Computed values

AgAlSiS4 (#82) by r2SCAN+D4 => directional harmonic mean hole mass ⟨1/m_h*⟩⁻¹ 1.440 m0
Sc2GeSi2 (P4/mbm) by DFT-HSE06 => theoretical band-gap energy 0.00 eV
B1 indium mononitride, under biaxial strain of -1.6% in the (110) plane by DFT-r2SCAN => volume per atom 12.3 A^3/atom [experimental value: unstrained InN (P63mc): volume = 15.39 Å³/atom (diffraction)]
CaPdO3 (#182) by SG4 => min. optical phonon freq. at Γ (imag. as negative) 102.2 1/cm, average electronic part of the relative permittivity 5.422, directionally averaged long-wavelength refractive index 2.329
NaAgGa2O4 (#166), 1/1 SL by DFT-HSE06 => median of the optical transition energies 7.766 eV
B3N2P (#119), uniaxial strain ∥ [100]: +1.5% by HSE06@PBE => theoretical direct gap E_g,dir 2.435 eV
AgCu7 (Fm-3m) by HSE03+SOC => mean density of states in a window of roughly ±0.2 eV centred on E_F 0.255 states/eV per atom
CaZrCo2 (#123), at the lattice parameters of CaZrIr2 by HLE17 (remark: doubtful) => average electron speed at the Fermi level 3.985 10⁵ m/s
CsCd2BO3Cl2 (#155) by r2SCAN+D3(BJ) => average electronic part of the relative permittivity 2.434, directionally averaged long-wavelength refractive index 1.560, birefringence (n_e − n_o) -0.008
Ti2Ni3 (C2/m), on the lattice of Ti2Pt3 by DFT-PBEsol => min. optical phonon freq. at Γ (imag. as negative) 76.51 1/cm
Ca2PtAu (Amm2) by DFT-HSE06 => volume per atom 24.4 A^3/atom
BaYSe2F (#123), under biaxial strain of -3% in the (001) plane by DFT-PBEsol => ε_s 27.7
LuRhH6 (#166) by DFT (LDA) => directional harmonic mean hole mass ⟨1/m_h*⟩⁻¹ 0.179 m0
stannite Cu2CdSnS4 (I-42m), +2.4% uniaxial strain along [001] by PBE0 => theoretical band-gap energy 1.88 eV [experimental value: unstrained Cu2CdSnS4 (I-42m): optical gap = 1.37 eV]
MgPb2S2Se (#71) by PET-OMat-S (machine-learned potential) => volume per atom 24.9 A^3/atom
ordered Ge0.125Si0.875 (#25), uniaxial strain ∥ [001]: +2% by DFT-r2SCAN => unit-cell parameter a 3.848 angstrom, lattice parameter b 7.695 angstrom, c 5.566 angstrom, ρ 2.713 g/cm3, mean nearest-neighbour distance 2.366 angstrom, minimum first-shell distance around Si 2.359 angstrom
PdIn (Pm-3m), +0.8% uniaxial strain along [110] by mBEEF => mean density of states in a window of roughly ±0.2 eV centred on E_F 0.307 states/eV per atom, average electron speed at the Fermi level 11.20 10⁵ m/s, elastic strain energy 0.234 meV/atom, uniaxial stress σ (positive in tension) 0.802 GPa
Al4NiZn3 (P4/mmm) by SevenNet-l3i5 (machine-learned potential) => formation energy -0.19 eV per atom
CsZnSb (#187) by DFT-HSE06 => theoretical band-gap energy 1.03 eV
V2MoPd (#129), at the lattice parameters of V2MoAu by r2SCAN+D3(BJ) => mean density of states in a window of roughly ±0.2 eV centred on E_F 0.723 states/eV per atom
MgScIrPt (F-43m) by PET-OMAD-S (machine-learned potential) (remark: without LO-TO splitting) => highest optical phonon frequency at Γ 310 1/cm
Sr3Sc2Ag2O5Se2 (#139) by DFT-PBEsol => Debye temperature Θ_D from the average sound velocity 370.5 K
hexagonal zinc telluride (#186) by PET-OMAD-S (machine-learned potential) => E − E_ZB 3.56 meV/atom
Sc3Pd2Ni (P4/mmm), -3% uniaxial strain along [110], other dimensions held by OFR2 (remark: doubtful) => elastic strain energy 8.936 meV/atom